DFT (PBE) gives CoGeNiSi [P2_1, No. 4] an electronic density of states near the Fermi level (within about 0.2 eV) of 0.471 states/eV per atom.
DFT (PBEsol) predicts that GaIn3P4 (11-20) [R3m, No. 160] (film thickness 8.2 Å) has a mean nearest-neighbour distance of 2.453 Å, a film thickness t from the outermost nuclear positions of 6.792 Å and a closest atom–atom distance of 2.320 Å.
DFT (PBE) gives a neutral Ge-on-Be antisite (site 1 of 2) in Be2SiGeAs4 [I-4] (32-atom cell) an average outward breathing displacement of the defect's nearest neighbours of 0.228 Å and a maximum host-atom displacement Δr_max of 0.229 Å.
DFT (r2SCAN) gives C49 titanium disilicide (001) (film thickness 7.1 Å) an electronic density of states near the Fermi level (within about 0.2 eV) of 0.421 states/eV per atom.
DFT (PBE) gives Ag2Bi2Cs3K [Pm, No. 6] an orientationally averaged effective hole mass (harmonic average) of 2.733 m_0, a Hill-averaged shear modulus GH of 4.92 GPa, an E_VRH of 13.02 GPa, a maximum zone-centre vibrational frequency of the computational cell of 154.4 cm⁻¹, a K2AgBi–Cs2AgBi mixing energy (Cmcm endmembers as reference) of 8.852 meV per atom and a Poisson's ratio νH in the Hill approximation of 0.325.
DFT (r2SCAN) gives C5Ti8 [R-3m, No. 166] an electronic density of states near the Fermi level (within about 0.4 eV) of 0.467 states/eV per atom.
rVV10 gives a free-standing 2D crystal of In2SSe [R3m, No. 160] (3L) (remark: doubtful) a valence band maximum below the vacuum level of 5.95 eV.
DFT (PBEsol) gives aluminum on the tin site (AlSn) in ilmenite magnesium metastannate (25% Al doping) a total magnetic moment per cell of 1 Bohr magnetons and a maximum atom-resolved spin moment of 0.154 Bohr magnetons.
PW91 gives luzonite AlAs4Ga3 [P-43m, No. 215] a Hill-averaged shear modulus GH of 40.20 GPa, an E_VRH of 99.89 GPa, a GaAs–AlAs mixing energy (F-43m endmembers as reference) of 2.240 meV per atom, a Poisson's ratio νH in the Hill approximation of 0.242, a HV (empirical estimate) of 6.071 GPa and an isotropic aggregate VP of 5.029 km/s.
SevenNet-0 (machine-learned potential) gives CsRbO2 [Imm2] an average volume per atom of 25.9 Å3/atom.
DFT (PBEsol) gives the (100) surface of Na3VO4 [I-42m] (5.0 Å film) a mean nearest-neighbour distance of 1.882 Å, a film thickness t from the outermost nuclear positions of 3.732 Å and a closest atom–atom distance of 1.694 Å.
DFT (PBEsol) gives CoNi2Pd2 (110) [I4mm, No. 107] (film thickness 3.7 Å) a mean nearest-neighbour distance of 2.386 Å, a film thickness t from the outermost nuclear positions of 2.009 Å and a closest atom–atom distance of 2.270 Å.
PET-OMAD-S (machine-learned potential) predicts that In9LaMg2 [P-3m1, No. 164] has an average volume per atom of 24.7 Å3/atom.
PBE+D3(BJ) predicts that a sheet of Ga2TeSe [P3m1] (1 layer) has a mean nearest-neighbour distance of 2.519 Å, a distance between the outermost atomic planes of 4.919 Å and a unit cell dimension a of 3.933 Å.
DFT (PBEsol) gives a sheet of Sb2As2P3I3 (remark: doubtful) an electron affinity (EA) of 5.00 eV.
DFT-LDA gives the (11-20) surface of Ga5P3As2 [R3m] (5.9 Å film) (remark: doubtful: it includes the strain energy of another functional's geometry) an E_surf of 0.95 J/m^2.
PBEsol+D3 gives a sheet of BiSbTe3 [P2/m] (1 layer) (remark: doubtful: it includes the strain energy of another functional's geometry) a heat of formation of -0.07 eV/atom.
DFT (PBE) predicts that La2Y3LuO9 [Cm] has a unit cell dimension a of 14.32 Å, a lattice parameter b of 3.583 Å and a c-axis length of 8.802 Å.
DFT (r2SCAN) gives a sheet of BiTeCl [P63mc] (1 layer) (remark: doubtful) an electron affinity (EA) of 3.88 eV.
PBE+D3(BJ) gives the (100) surface of In2GaAs3 [I-4m2] (6.3 Å film) a valence band maximum below the vacuum level of 4.81 eV.
MS2 gives chlorine on the tellurium site (ClTe) (next to 6 Ge) in Ge2SbScTe5 [P3m1, No. 156] (20% Cl doping) a calculated largest eigenvalue gap in the neighborhood of the Fermi level of 0.462 eV and a calculated occupied-unoccupied gap of 0.000 eV.
DFT (PBE) gives the (100) surface of molybdenum diphosphide (MoP2) [C2/m, No. 12] (film thickness 7.4 Å) an electronic density of states near the Fermi level (within about 0.2 eV) of 0.452 states/eV per atom.
DFT (PBE) predicts that Au2Ti (001) [I4/mmm, No. 139] (film thickness 12.7 Å) has a magnetic moment of 0.21 μB per atom.
DFT (PBEsol) predicts that neutral titanium on the niobium site (TiNb) in NbRu4TaTi2 [P4/mmm, No. 123] (32-atom simulation cell, with respect to the elemental phases) has an E_f of -1.29 eV.
DFT (PBE) gives a (100)-cut slab of Pd3Pt2 (film thickness ~8 Å, {211}-oriented with respect to the parent cubic axes) an electronic density of states near the Fermi level (within about 0.2 eV) of 2.022 states/eV per atom.
LAK gives selenium on the phosphorus site (SeP) in In2PTe [R-3m, No. 166] (site fraction 1/7) an electronic density of states near the Fermi level (within about 0.4 eV) of 0.223 states/eV per atom.
PET-MAD-S 1.6 (machine-learned potential) predicts that MgCdZn2Se4 [Pm] has an average volume per atom of 25.1 Å3/atom.
DFT-LDA gives C2TaV [P4/mmm, No. 123] (remark: doubtful: it includes the strain energy of another functional's geometry) a heat of formation of -0.60 eV/atom.
DFT (PBEsol) predicts that cubic sodium thiophosphate has a calculated electronic band gap of 2.14 eV. In experiments on Na3PS4 (P-421c), the band gap is 4.05 eV (powder, UV-vis diffuse reflectance).
DFT (PBE) predicts that the (001) surface of ZnS2 [Pa-3] (9.0 Å film) has a valence band maximum below the vacuum level of 5.15 eV.
DFT (PBE) predicts that L10 NiPt (101) (film thickness 17.4 Å) has an E_surf of 1.68 J/m^2.
DFT (PBEsol) predicts that LaO8P2Y [I-4m2, No. 119] (remark: doubtful) has an electron effective mass m* of 1.17 m_0.